C4N5S3 (space group P-1), -2% uniaxial strain along [010] | r²SCAN+D3(BJ) | volume: 13.4 Å³/atom [expt.: unstrained C4N5S3 (P-1): volume 13.91 Å³/atom (293 K, diffraction)]
Ni₈N (space group Fm-3m) | DFT (PBEsol) (remark: without LO-TO splitting) | highest zone-center phonon: 627 cm-1
CaGa₂Sb (space group P4/mmm) | DFT (PBEsol) | density of states within about 0.2 eV of the Fermi level: 0.417 states/eV per atom
Rb₂In₂PbSn (space group P4mm) | DFT-LDA (remark: doubtful) | reflectance at 589 nm: 45.07 % | extinction coefficient at 589 nm: 2.250
Ru₃Ni₂Al₅ (space group P2/m), +0.75% biaxial strain in the (001) plane | DFT (r2SCAN) | lattice constant a: 6.521 Å | lattice constant b: 3.045 Å | lattice constant c: 6.458 Å | density: 7.193 g/cm³ | mean distance to the nearest neighbour: 2.511 Å | shortest distance from Ni to its first shell of neighbours: 2.509 Å
Na₂Ba₂UO₂S₄ (space group P-1) | PET-OMat-S (machine-learned potential) | volume: 24.0 Å³/atom [expt.: volume 22.92 Å³/atom (100 K, diffraction)]
CuAu-type NiPt | DFT (PBEsol) | density of states within about 0.2 eV of the Fermi level: 1.561 states/eV per atom | mean Fermi velocity: 3.094 10⁵ m/s | spin polarisation near the Fermi level: -40.00 % | largest spin moment on one atom: 0.664 μB [expt.: Ni0.5Pt0.5 (alloy, Fm-3m): ordered moment 0.28 μB (for Ni, magnetic diffuse neutron scattering)]
NaBaSrO₆At (space group F-43m) | DFT (PBEsol) | volume: 14.7 Å³/atom
GeSn₄S₇Se₃ (space group P3m1) | rev-vdW-DF2 | formation energy: -0.40 eV/atom
Co₂Pt₂NiAl (space group C2/m), -1.5% uniaxial strain along [001] | DFT (PBEsol) | density of states within about 0.2 eV of the Fermi level: 1.078 states/eV per atom | spin polarisation near the Fermi level: -56.23 % | largest spin moment on one atom: 1.480 μB | energy relative to the unstrained cell: 2.447 meV/atom | uniaxial stress, positive in tension: -4.230 GPa
Fe₂OsB₃ (space group R32) | DFT (r2SCAN) | density of states within about 0.2 eV of the Fermi level: 0.357 states/eV per atom | shear modulus (Hill average): 188.7 GPa | Young's modulus (Hill average): 473.3 GPa | elastic constant C11: 515.1 GPa | elastic constant C12: 191.6 GPa | elastic constant C13: 200.7 GPa
Nb₂CoAl₄ (space group Cm), spins alternating (110) planes | DFT (r2SCAN) | volume: 15.4 Å³/atom
CCl₃F (space group Pnma) | r²SCAN+D3(BJ) (remark: doubtful) | electron effective mass: 3.90 m_e
TiZr3S4Se4 (space group P3m1), at 1 GPa | BEEF-vdW | volume: 23.8 Å³/atom
Sc₄GeAsTe₂ (space group P2/m) | OFR2 | volume: 22.6 Å³/atom
C₃H₆N₈ (space group P-1), at 4 GPa | r²SCAN+D3(BJ) (remark: doubtful) | electron effective mass: 4.40 m_e
RbNbH₆ (space group Pmmm), at 2.5 GPa | r²SCAN+D3(BJ) | lattice constant a: 3.283 Å | lattice constant b: 3.716 Å | lattice constant c: 6.897 Å | density: 3.640 g/cm³ | mean distance to the nearest neighbour: 1.885 Å | mean distance from the Nb site to its 8 nearest neighbours: 1.885 Å
iridium monosilicide (space group P6₃/mmc) | DFT (r2SCAN) | density: 12.18 g/cm³ | mean distance to the nearest neighbour: 2.470 Å | lattice constant a: 3.573 Å | lattice constant c: 5.433 Å | mean distance from the Si site to its 6 nearest neighbours: 2.470 Å [expt.: a = 3.963, c = 5.126 Å (high-temperature, InNi2 type); IrSi (Pnma): density 13.1 g/cm³]
NbRuCoGa (space group F-43m) | PET-OMat-S (machine-learned potential) | bulk modulus: 199 GPa
MgP₄O₈ (space group P-1) | r²SCAN+D3(BJ) | calculated smallest direct gap: 1.032 eV
KGdSeS (space group P2/m) | hybrid DFT (HSE06) | bulk modulus: 40 GPa
Hf4N3 (space group C2/m) | DFT (r2SCAN) | volume: 13.2 Å³/atom
ZrSnMoO₆ (space group Cm) | PET-OMat-S (machine-learned potential) (remark: doubtful: it relaxed to a cell whose proportions differ from the given one's by over 8%; without LO-TO splitting) | highest zone-center phonon: 742 cm-1
Co₃Ni (space group P6₃/mmc), -1.6% uniaxial strain along [1-100] | DFT (PBEsol) | density of states within about 0.2 eV of the Fermi level: 0.674 states/eV per atom | spin polarisation near the Fermi level: -53.89 % | largest spin moment on one atom: 1.618 μB | energy relative to the unstrained cell: 2.752 meV/atom | uniaxial stress, positive in tension: -5.454 GPa
C₄H₁₀N₂S₄ (space group P2₁/c), at 6 GPa | r²SCAN+D3(BJ) (remark: doubtful: the k-mesh, or the interpolation on it, may be too coarse) | volume: 8.9 Å³/atom
Ag2SrCaMg2Si2N6 (space group C2) | DFT-LDA (remark: doubtful: it includes the strain energy of another functional's geometry) | formation energy: -1.13 eV/atom
PbZn₂O₃ (space group Immm), at 10 GPa | DFT (r2SCAN) | electron effective mass: 0.88 m_e
HgAt₂ (space group I-42d) | mTASK | electron effective mass: 0.44 m_e
MgLa₂HfO₆ (space group R-3) | DFT-LDA | hole mass (harmonic mean over directions): 1.061 m_e
Ca₃Sc₃Si₂TaO₁₄ (space group P321) | MACE-MPA-0 (machine-learned potential) (remark: without LO-TO splitting) | highest zone-center phonon: 913 cm-1
YLu₃Cu₄C₄ (space group Amm2) | DFT (r2SCAN) | density: 8.430 g/cm³ | mean distance to the nearest neighbour: 2.062 Å
carbon ditelluride (space group P4₂/mnm), at 2 GPa | r²SCAN+rVV10 | lattice constant a: 5.503 Å | lattice constant c: 5.917 Å | density: 4.952 g/cm³ | mean distance to the nearest neighbour: 1.897 Å | mean distance from the Te site to its first shell of neighbours: 1.897 Å